We ran PBEsol on C15 V₂Zr (constrained to the ZrMo₂ lattice) and found that its density of states N(E) averaged over approximately E_F ± 0.2 eV is 2.475 states/eV per atom, its unscreened plasma energy averaged over polarisation directions is 3.592 eV and its ρ_0λ averaged over transport directions is 7.802 10⁻¹⁶ Ω m².
When ZrWN (space group P3m1) is calculated with r²SCAN, the density of states N(E) averaged over approximately E_F ± 0.2 eV is 0.319 states/eV per atom, the mean Fermi velocity ⟨v_F⟩ is 6.318 10⁵ m/s, the Voigt–Reuss–Hill shear modulus is 121.7 GPa, the VRH Young's modulus is 313.4 GPa, the C11 is 419.7 GPa and the C12 is 107.3 GPa.
When L12 ScGa3 (space group Pm-3m) is calculated with PBEsol, the bulk elastic modulus is 83 GPa.
We ran PBEsol on TaNbMoC2 (space group R3m) and found that its theoretical density is 10.76 g/cc, its mean distance to the closest neighbouring atom is 2.145 angstrom, its lattice constant a is 3.095 angstrom, its unit-cell parameter c is 21.99 angstrom and its average distance from the Nb site to its 6 nearest neighbors is 2.233 angstrom.
We ran PBEsol+D3(BJ) on Ag2HgI4 (space group P-42m) (remark: doubtful: it includes the strain energy of another functional's geometry) and found that its formation energy is -0.5 eV/atom.
We ran optB88-vdW on MoSiC2 (space group P-4m2) and found that its density of states N(E) averaged over approximately E_F ± 0.2 eV is 0.550 states/eV per atom.
When Ni2AgSi (space group Fm-3m) is calculated with PBEsol (remark: without LO-TO splitting), the highest-frequency Γ mode without LO–TO splitting is 248 cm-1.
We ran mBJ on T2-Al₂MgC₂ (-1% [112̄0] uniaxial strain) (remark: doubtful) and found that its electron effective mass is 0.39 m_0.
We ran HSE06@PBE on MoMgN₂ (space group P6₃/mmc) ((0001)-plane biaxial strain: -2%) and found that its theoretical minimum direct energy gap is 2.485 eV.
We ran PBEsol on MoTaN₂ (space group Pmm2) and found that its minimum optical phonon frequency ω_min at the Γ point (imaginary modes negative) is 175.7 cm-1, its λ_e-ph is 0.498 and its 300 K electron mean free path is 6.245 nm.
We ran PBEsol on rock salt hafnium mononitride (+2.4% equibiaxial strain in (110), other strain components zero) and found that its density of states N(E) averaged over approximately E_F ± 0.2 eV is 0.317 states/eV per atom, its mean Fermi velocity ⟨v_F⟩ is 10.41 10⁵ m/s, its unscreened plasma energy averaged over polarisation directions is 8.930 eV, its ρ_0λ averaged over transport directions is 6.781 10⁻¹⁶ Ω m², its elastic strain energy is 26.11 meV per atom and its average in-plane normal stress (+ tensile, − compressive) is 14.30 GPa. In the lab, HfN (Fm-3m) shows a plasma energy of 8.09 eV (film, 295 K, Drude-Lorentz fit to published optical spectra).
When TaNbSi4 (space group P4/mmm) is calculated with PBEsol, the volume per atom is 14 A^3/atom.
When zinc blende aluminium arsenide (space group F4̄3m) is calculated with PBE0, the theoretical minimum direct energy gap is 3.540 eV. In experiments on AlAs (F-43m), the smallest direct gap is 3.13 eV.
When IrScSi₃ (space group I4mm) is calculated with r²SCAN, the resistivity–mean free path product in the basal plane is 20.16 10⁻¹⁶ Ω m², the (ρλ)_c is 18.56 10⁻¹⁶ Ω m², the Voigt-Reuss-Hill Poisson ratio ν_VRH is 0.352, the speed of sound (longitudinal, polycrystalline) is 5.505 km s⁻¹, the transverse wave speed c_T in a polycrystalline solid is 2.631 km s⁻¹ and the elastic Debye temperature θ_D is 348.2 K.
We ran PET-OMAD-S (machine-learned potential) on In₂PN (space group P4̄m2) and found that its bulk elastic modulus is 91 GPa.
When ordered Sc₀.₅Al₀.₅N (space group P3m1) ((0001)-plane biaxial strain: -1.5%) is calculated with PBEsol, the volume per atom is 12 A^3/atom.
We ran SevenNet-l3i5 (machine-learned potential) on ordered Mg₀.₅Hg₀.₅S (space group P4̄m2) ((001)-plane biaxial strain: +2%) and found that its elastic strain energy is 2.593 meV per atom and its average in-plane normal stress (+ tensile, − compressive) is 0.825 GPa.
We ran PBEsol on AlCuAgNb (space group P4mm) and found that its C13 is 123.2 GPa, its C33 is 186.0 GPa, its C44 is 103.5 GPa, its unscreened plasma energy averaged over polarisation directions is 4.854 eV, its in-plane Drude plasma frequency is 5.268 eV and its Drude ħω_p (c-axis component) is 3.897 eV.
When InB₃N₄ (space group P4̄3m) ((001)-plane biaxial strain: +0.75%) is calculated with PBE, the hole conductivity effective mass (directional harmonic mean) is 0.966 m_0, the elastic strain energy is 1.244 meV per atom and the average in-plane normal stress (+ tensile, − compressive) is 3.480 GPa.
We ran PBEsol on ordered Ga₀.₅Al₀.₅N (space group R3m) and found that its lattice constant a is 3.140 angstrom, its unit-cell parameter c is 15.38 angstrom, its theoretical density is 4.730 g/cc, its mean distance to the closest neighbouring atom is 1.906 angstrom, its shortest bond length from N to its first coordination sphere is 1.889 angstrom and its d_max from N to its first coordination shell is 1.958 angstrom.
When GaAlO3 (space group R3m) (-1% biaxial strain in the (0001) plane) is calculated with PBE+D3(BJ), the Voigt–Reuss–Hill shear modulus is 48.17 GPa, the VRH Young's modulus is 125.6 GPa, the C11 is 295.4 GPa, the C12 is 158.6 GPa and the C13 is 64.77 GPa.
When w-aluminium nitride ((0001)-plane biaxial strain: +3%) is calculated with PBE, the hole conductivity effective mass (directional harmonic mean) is 0.627 m_0, the elastic strain energy is 24.63 meV per atom and the average in-plane normal stress (+ tensile, − compressive) is 11.85 GPa.
When blue gold (In₂Au) ((001)-plane biaxial strain: -0.8%) is calculated with PBE+D3, the theoretical band gap is 0.0 eV. Measurements on unstrained In2Au (Fm-3m) find a band gap of 0 eV (a metal, no gap).
When PbPdHf (space group F4̄3m) is calculated with PBEsol (remark: doubtful), the static k value is 26.